Calculated properties

LaMnNP (space group P4/nmm), spins alternating (110) planes by rev-vdW-DF2+SOC → calculated VBM–CBM gap 0.00 eV
Cd5Zn2Se2Te5 (space group R3m) by DFT-r2SCAN → calculated VBM–CBM gap 0.66 eV
Pt5Cu7 (space group Cm) by TM → calculated VBM–CBM gap 0.00 eV
SnHg3STe3 (space group P3m1), on the lattice of SnCd3STe3 by WC → calculated VBM–CBM gap 0.00 eV
Ga3AlN3P (space group R3m) by DFT-HSE06 → calculated VBM–CBM gap 0.94 eV
NiAgIn2 (space group P21/m) by DFT-HSE06 → calculated VBM–CBM gap 0.00 eV
MoP2 (space group Cmc21), +1.5% uniaxial strain along [100] by DFT-HSE06 → calculated VBM–CBM gap 0.00 eV [experimental value: unstrained MoP2 (orthorhombic Cmc21): band gap = 0 eV (metallic, no gap)]
CoNb (space group Pm-3m), on the lattice of CoV by PBEsol+DMFT → calculated VBM–CBM gap 0.00 eV
YSi3 (space group Cmcm), at 2 GPa by DFT-PBEsol → calculated VBM–CBM gap 0.00 eV
Mg3PbZn2S6 (space group P1) by DFT-PBEsol → calculated VBM–CBM gap 1.83 eV
TaN (space group P-62m), +3% uniaxial strain along [1-100], other dimensions held by DFT-r2SCAN → calculated VBM–CBM gap 0.00 eV [experimental value: unstrained TaN (ε, hexagonal, P-62m): band gap = 0 eV (a metal, no gap)]
ordered Ta1.5Nb0.5O5 (space group Cm) by DFT-HSE06 → calculated VBM–CBM gap 3.36 eV
ordered Cd0.375Hg0.625O (space group P1), at 4 GPa by evGW0@PBEsol → calculated VBM–CBM gap 1.39 eV
TiCo6Ge6 (space group P6/mmm), -0.75% uniaxial strain along [0001] by DFT-HSE06 → calculated VBM–CBM gap 0.00 eV
CoNi2Al (space group P4/mmm), on the lattice of CoNi2Ga by PBEsol+SOC → calculated VBM–CBM gap 0.00 eV
MnGeBr4 (space group C2/m) by r²SCANh → calculated VBM–CBM gap 3.44 eV